Simulation summary

With r²SCAN, we obtain for TaPt₅ (C2/m) (+3% biaxial strain in the (001) plane) a volume per atom of 15.9 A^3/atom. Calculations on LaYAuZn (F4̄3m) with HSE yield a volume per atom of 25.2 A^3/atom. Calculations on TiTa₃Zr₂N₆ (R32) with r2SCAN+SOC yield a volume per atom of 10.9 A^3/atom. With r2SCAN+rVV10, we obtain for TiSnPtSe₆ (P3m1) a volume per atom of 23.5 A^3/atom. Calculations on AlB2-type ZrB₂ with SCAN yield a volume per atom of 10.2 A^3/atom. As measured, it has a volume of 10.18 Å³/atom (diffraction). With GGA-PBEsol, we obtain for Cu6ZnGa (P-6m2) a volume per atom of 11.9 A^3/atom. Calculations on TiSi₂C₃ (P3m1) with MS1 yield a volume per atom of 11.3 A^3/atom. Calculations on Ca2IrZn6 (P-3m1) with DFT-LDA yield a volume per atom of 16.7 A^3/atom. Calculations on TaCrCoPt (P2/m) with GGA-PBEsol yield a volume per atom of 13.3 A^3/atom. Calculations on ZrTi₂O (Cmmm) with SevenNet-l3i5 (machine-learned potential) yield a volume per atom of 15.0 A^3/atom. With MACE-MPA-0 (machine-learned potential), we obtain for LaPdGa₃ (I4mm) a volume per atom of 20.5 A^3/atom. With PET-OMAD-S (machine-learned potential), we obtain for ZnCN2 (R-3m) a volume per atom of 10.5 A^3/atom. Measurements on ZnCN2 (I-42d) find a volume of 13.16 Å³/atom (293 K, diffraction). Calculations on ZrSiO₄ (I4̄m2) with SevenNet-l3i5 (machine-learned potential) yield a volume per atom of 24.1 A^3/atom. Experiment gives ZrSiO4 (I41/amd) a volume of 10.90 Å³/atom (diffraction). With r²SCAN, we obtain for CaF2-type CoSi₂ (+1% biaxial strain in the (110) plane) a volume per atom of 12.7 A^3/atom. Measurements on unstrained CoSi2 (Fm-3m) find a volume of 12.87 Å³/atom (diffraction). With rVV10, we obtain for galena (PbS) a volume per atom of 27.5 A^3/atom. Experiment gives it a volume of 25.86 Å³/atom (120 K, diffraction). Calculations on HfNb₃V₂N₆ (P3m1) with r2SCAN+SOC yield a volume per atom of 10.1 A^3/atom. Calculations on Pb3Ge5 (Amm2) with PET-OMat-S (machine-learned potential) (remark: doubtful: it relaxed to a cell whose proportions differ from the given one's by over 8%) yield a volume per atom of 30.9 A^3/atom. Calculations on ScGaO3 (P63/mmc) with optB86b-vdW yield a volume per atom of 11.1 A^3/atom. With PET-OMat-S (machine-learned potential), we obtain for GaAl3N3As (Pm) (+1.6% uniaxial strain along [100]) a volume per atom of 13.5 A^3/atom. With r2SCAN+D3(BJ)-ATM, we obtain for Ga₂Al₂B₃As₇ (I4̄m2) a volume per atom of 18.5 A^3/atom. Calculations on ordered CdS₀.₂₅Se₀.₅Te₀.₂₅ (Pmm2) with GGA-PBEsol yield a volume per atom of 28.6 A^3/atom. With GGA-PBEsol, we obtain for Ba3SrSn2S8 (C2) a volume per atom of 28.5 A^3/atom. Calculations on EuIrGe2 (R-3m) with MACE-MPA-0 (machine-learned potential) yield a volume per atom of 20.6 A^3/atom. Calculations on Au3Cu2Sn (R32) with HSEsol+SOC yield a volume per atom of 17.6 A^3/atom.